ScPb in Pnma, orthorhombic by HSE06 hybrid DFT -> calculated band gap 0.0 eV
CoFe2Se4 in C2/m by DFT (PBEsol) -> calculated band gap 0.0 eV
Mg<sub>6</sub>Rh<sub>2</sub>Pd in P-3m1, trigonal, (0001) surface, film 16.9 angstroms in thickness by DFT (PBEsol) -> calculated band gap 0.0 eV
AuGa in P6<sub>3</sub>/mmc, hexagonal, (11-20) surface, film 9.6 angstroms in thickness by HSE06 hybrid DFT -> calculated band gap 0.0 eV [experiment: bulk AuGa (B31): band gap = 0 eV (a metal, no gap)]
TiPtAu, (001) film, about 8 Å thick (on the ordered crystal's own axes), with Ag for the outermost Au by DFT-LDA -> calculated band gap 0.0 eV
HgPbSn4TeSSe4 in Cmmm by HSE06 hybrid DFT -> calculated band gap 0.0 eV
CuAsO4 in I41md by TM -> calculated band gap 0.0 eV
Mg<sub>2</sub>AuAg, (110) thin film, ~9 Å thick, outermost Ag replaced by Pd by HSE06 hybrid DFT -> calculated band gap 0.0 eV
HfZrCoSi<sub>2</sub> in I-4m2, tetragonal by HSE06 hybrid DFT -> calculated band gap 0.0 eV
Al<sub>2</sub>GeSe in I-42d, tetragonal, (110) surface, film 10.1 angstroms in thickness by DFT (PBEsol) -> calculated band gap 0.4 eV
Mg2Al2Se5 in P-3m1 by evGW0@PBEsol -> calculated band gap 2.7 eV
CaMg2S3 in P-3m1, (10-10) surface, 9.8 Å film by N12 -> calculated band gap 1.1 eV
NaLaSe<sub>2</sub> in R-3m, rhombohedral, (10-10) surface, film 12.5 angstroms in thickness by DFT-LDA -> calculated band gap 1.6 eV
TiTaB<sub>3</sub> in Cmcm, orthorhombic, (001) surface, film 6.1 angstroms in thickness by PBEsol+DMFT -> calculated band gap 0.0 eV
Ti<sub>2</sub>O<sub>3</sub> (titanium(III) oxide), (11-20) thin film, ~8 Å thick, outermost O replaced by S by DFT (PBEsol) -> calculated band gap 0.0 eV
BaZrAs<sub>2</sub>O<sub>8</sub> in C2/m, monoclinic by r2SCAN50 -> calculated band gap 9.4 eV
potassium gold chloride KAuCl2 in P63/mmc, (11-20) surface, 5.0 Å thick film by HSE06 hybrid DFT -> calculated band gap 5.0 eV
Al2BPAs2 in P3m1, (11-20) surface, 5.6 Å film by DFT-LDA -> calculated band gap 0.3 eV
Ca2Ti2SnO8 in C2/m, (110) surface, 10.5 Å film by DFT (PBEsol) -> calculated band gap 3.0 eV
BeTl<sub>2</sub>SiTe<sub>4</sub>, (100) thin film, slab thickness of about 8 Å, indexed in the ordered cell, Te atoms nearest the surface replaced with Se by DFT (PBEsol) -> calculated band gap 0.6 eV
AlB2-type TiB2 in P6/mmm, (10-11) surface, 6.1 Å film by PBEsol+DMFT -> calculated band gap 0.0 eV [experiment: bulk TiB2 (P6/mmm): band gap = 0 eV (a metal, no gap)]
YNi<sub>2</sub>Cu<sub>4</sub>, (101) thin film, slab thickness of about 8 Å, indexed in the ordered cell, Cu atoms nearest the surface replaced with Pd by DFT (PBEsol) -> calculated band gap 0.0 eV
Mg<sub>3</sub>SSe<sub>2</sub> in Cc, monoclinic, (010) surface, film 6.2 angstroms in thickness by N12-SX -> calculated band gap 3.8 eV
FePt<sub>3</sub>Ga in C2/c, monoclinic, (100) surface, film 8.7 angstroms in thickness by r2SCAN+rVV10 -> calculated band gap 0.0 eV
TlPtAsO<sub>6</sub> in P312, trigonal by r2SCAN meta-GGA -> calculated band gap 0.5 eV
PdSnSe<sub>2</sub>, (11-20) thin film, approximately 8 Å thick, indexed in the unit cell of the ordered structure by HSE06 hybrid DFT -> calculated band gap 0.0 eV
Sc2SnN in P63/mmc, (11-20) surface, 6.5 Å film by DFT (PBEsol) -> calculated band gap 0.0 eV
WRh<sub>2</sub>Cu in I4/mmm, tetragonal, (100) surface, film 5.8 angstroms in thickness by WC -> calculated band gap 0.0 eV
SrCaGe in P4/nmm, (100) surface, 22.0 Å film by HISS -> calculated band gap 0.6 eV
MgHg<sub>4</sub>SeTe<sub>4</sub> in Imm2, orthorhombic, (100) surface, film 9.1 angstroms in thickness by MGGAC -> calculated band gap 1.6 eV
Co2NiB in I-4, (110) surface, 11.8 Å film by HISS -> calculated band gap 0.0 eV
Mn<sub>3</sub>Si (trimanganese silicide) in Pmmn, orthorhombic, (001) surface, film 4.2 angstroms in thickness by HISS -> calculated band gap 0.0 eV [experiment: bulk Mn3Si (Fm-3m): band gap = 0 eV (a metal, no gap)]